DFT results

With DFT (r2SCAN), we obtain for RbCu2FeO3 (Pnma) a largest spin moment on one atom of 3.620 μB.
With PBE+U, we obtain for Ba₄Co₆SeO₁₆ (No. 42) a largest spin moment on one atom of 2.940 μB.
With DFT-PBE, we obtain for Sr₃CdFe₂O₆ (No. 12) ((100)-plane biaxial strain: +1.6%, cell clamped out of plane) a largest spin moment on one atom of 3.044 μB, an energy relative to the unstrained cell of 5.563 meV/atom and a mean in-plane stress, positive in tension of 3.943 GPa.
With hybrid DFT (HSE06), we obtain for La₂NiS₄ (No. 139) a largest spin moment on one atom of 0.625 μB.
With PBE+U, we obtain for BaCrSi₂O₇ (No. 63) a largest spin moment on one atom of 2.140 μB.
Calculations on GdAu3Ge (P4/nmm) with PBE+U yield a largest spin moment on one atom of 6.940 μB.
With DFT (LDA), we obtain for NdGeSi (Imma) (-1.5% biaxial strain in the (001) plane) a largest spin moment on one atom of 3.268 μB.
Calculations on SbFeNi₂O₆ (No. 146) with WC yield a largest spin moment on one atom of 1.490 μB.
With vdW-DF2, we obtain for FeAlF₅ (No. 71) (+2.25% strain along [010], no Poisson relaxation) a largest spin moment on one atom of 3.699 μB, an energy relative to the unstrained cell of 2.556 meV/atom and a uniaxial stress, positive in tension of 2.878 GPa.
With DFT-PBE, we obtain for ScFe₂P₂ (No. 129) a largest spin moment on one atom of 0.000 μB.
With DFT-PBEsol, we obtain for Li₂FeCoO₄ (No. 119) (remark: doubtful) a largest spin moment on one atom of 2.363 μB.
With DFT (r2SCAN), we obtain for GdGaO₃ (No. 12) a largest spin moment on one atom of 6.852 μB.
Calculations on SrFeF4 (Cmc21) with DFT (r2SCAN) yield a largest spin moment on one atom of 3.680 μB.
With DFT-PBE, we obtain for Ca₃MnAl₉Si₅ (No. 189) a largest spin moment on one atom of 0.000 μB.
Calculations on FeNiHf₂O₆ (No. 146) ((0001)-plane biaxial strain: +4.5%, cell clamped out of plane) with DFT-PBEsol yield a largest spin moment on one atom of 3.709 μB and a mean in-plane stress, positive in tension of 17.51 GPa.
With PBE+U, we obtain for RbFeNb₂O₇ (No. 26) a largest spin moment on one atom of 4.250 μB.
Calculations on MnGa4 (Im-3m) (+2.4% biaxial strain in the (001) plane, other dimensions held) with DFT (r2SCAN) yield a largest spin moment on one atom of 2.125 μB and a mean in-plane stress, positive in tension of 4.538 GPa. Experiment gives MnGa4 (Im-3m) an ordered moment of 0.8 μB (for Mn, at 1.5 K, by neutron powder diffraction, on a polycrystal).
With DFT (r2SCAN), we obtain for NaMn₃Co₄O₁₂ (No. 204) a largest spin moment on one atom of 3.770 μB.
With DFT (r2SCAN), we obtain for spinel NiFeAlO₄ (No. 74) a largest spin moment on one atom of 4.110 μB.
Calculations on KCr₃O₈ (No. 12) (uniaxial strain ε = +2% along [001]) with hybrid DFT (HSE06) yield a largest spin moment on one atom of 2.729 μB.
Calculations on Sr₃Fe₄Al₄ (No. 217) with DFT-PBE yield a largest spin moment on one atom of 1.890 μB.
Calculations on AgCrS₂ (No. 160) ((0001)-plane biaxial strain: +2%, cell clamped out of plane) with PBE+U yield a largest spin moment on one atom of 3.330 μB, an energy relative to the unstrained cell of 6.564 meV/atom and a mean in-plane stress, positive in tension of 2.744 GPa. Measurements on AgCrS2 (R3m) find an ordered moment of 2.66 μB (for Cr, at 1.5 K, by neutron diffraction, on a powder).
Calculations on RbKNiF4 (P4/mmm) with PBE+U yield a largest spin moment on one atom of 1.830 μB.
With DFT (LDA), we obtain for BiCrO3 (P4mm) (remark: not the ground state) a largest spin moment on one atom of 2.436 μB. In the lab, BiCrO3 (C2/c) shows an ordered moment of 2.55 μB (for Cr, by neutron diffraction).
With DFT-PBE, we obtain for LuNiSn4 (Cmmm) a largest spin moment on one atom of 0.000 μB.
Calculations on Ru₇Fe₅B₃ (No. 10) with DFT-PBE yield a largest spin moment on one atom of 2.680 μB.
With optB88-vdW, we obtain for Sr2IrNiO6 (I4/m) a largest spin moment on one atom of 1.611 μB.
With DFT (r2SCAN), we obtain for CuCdSn₂O₄ (No. 38) a largest spin moment on one atom of 0.586 μB.
With PBE+U, we obtain for Mg₂Co₂Nb₂O₉ (No. 165) a largest spin moment on one atom of 2.720 μB.
Calculations on LiNbO3-type NiTiO₃ (biaxially strained by -2% in the (0001) plane) with DFT-PBE yield a largest spin moment on one atom of 1.401 μB, an energy relative to the unstrained cell of 7.891 meV/atom and a mean in-plane stress, positive in tension of -5.996 GPa. When unstrained NiTiO3 (R-3) is measured, the ordered moment is 2.25 μB (for Ni).
Calculations on LiFeAsO₄ (No. 62) (keeping the LiFePO₄ lattice) with rSCAN yield a largest spin moment on one atom of 3.647 μB.
Calculations on spinel Sc₂MnSe₄ with DFT (LDA) yield a largest spin moment on one atom of 4.628 μB. Experimentally, it has an ordered moment of 3.57 μB (for Mn, 1.25 K, neutron powder diffraction).